Calculated properties

| crystal | space group | functional | remark | volume [Å³/atom] | experiment |
|---|---|---|---|---|---|
| Ni4TaZrSi4 | Cmmm, No. 65 | SG4 | - | 13.0 | - |
| TiRu4Ge3 | I4/mmm | MACE-MPA-0 (machine-learned potential) | - | 13.9 | - |
| Au2Ag6Rh | Immm, No. 71 | PET-OMat-S (machine-learned potential) | - | 17.4 | - |
| half-Heusler PtTmSb | - | LDA+U | - | 22.6 | - |
| LaB2C6 | P6/mmm, No. 191 | r2SCAN | - | 12.1 | - |
| Sn4Si3C | Cm, No. 8 | r2SCAN | - | 24.4 | - |
| Mg3SrBa4Si4 | Pm, No. 6 | PBEsol | - | 28.7 | - |
| Ga2AuPd2 | P4/mbm, No. 127 | PET-OMat-S (machine-learned potential) | - | 15.9 | - |
| GaIrSr2O6 | C2/m, No. 12 | r2SCAN | - | 12.0 | - |
| Cd4SSe2Te | Amm2 | HSE06 | - | 29.6 | - |
| Zr4O4Te3S | Cm, No. 8 | rev-vdW-DF2 | - | 18.9 | - |
| Ni2La2Ca | Cmmm, No. 65 | MACE-MPA-0 (machine-learned potential) | - | 26.6 | - |
| Hg2SSe | I-42d, No. 122 | PET-OMAD-S (machine-learned potential) | - | 27.0 | - |
| Fe5As | Cmmm, No. 65 | PET-OMat-S (machine-learned potential) | - | 11.9 | - |
| SnRu6Hf5 | Immm, No. 71 | PBEsol | - | 16.5 | - |
| Cu4Ni4Pt | I4/mmm, No. 139 | r2SCAN | - | 11.4 | - |
| Na2BrCl | P4/mmm | PET-OMat-S (machine-learned potential) | - | 25.4 | - |
| BaSrCdPBi | Cmc21, No. 36 | PBEsol | - | 31.5 | - |
| NaHoS2 | R-3m | PET-OMat-S (machine-learned potential) | not the ground state | 22.7 | volume = 22.39 Å³/atom (293 K, diffraction) |
| NiSiGe | P4/mmm, No. 123 | PBEsol | - | 14.1 | - |
| Co4TaHf2Ge2Si2 | Imm2, No. 44 | PET-OMat-S (machine-learned potential) | - | 14.0 | - |
| Al4Au2PtPdCa2 | Amm2, No. 38 | PBEsol | - | 19.3 | - |
| Al5Pt4Rh | P4/m, No. 83 | MACE-MPA-0 (machine-learned potential) | doubtful: it relaxed to a cell whose proportions differ from the given one's by over 8% | 14.3 | - |
| Al2Ti6P | P-62m, No. 189 | rMS-RPBEl | - | 16.4 | - |
| Ni4Co4Ti3Sc | Cm, No. 8 | r2SCAN | doubtful | 12.6 | - |
| NiSrH6 | R-3m, No. 166 | HSE06 | - | 9.4 | - |
| InHgCuTe3 | Cm, No. 8 | r2SCAN | - | 32.0 | - |
| SnNi2S4 | Fd-3m, No. 227 | r2SCAN | - | 18.2 | - |
| BSiGeP | P-4 | r2SCAN | - | 15.9 | - |
| Ga5Zn2Ag4 | C2/m, No. 12 | PET-OMAD-S (machine-learned potential) | - | 16.2 | - |
| Ta4C2SbAs | P-6m2, No. 187 | r2SCAN | - | 15.0 | - |
| Ni2PtFe | I-4m2, No. 119 | PET-OMat-S (machine-learned potential) | - | 12.3 | - |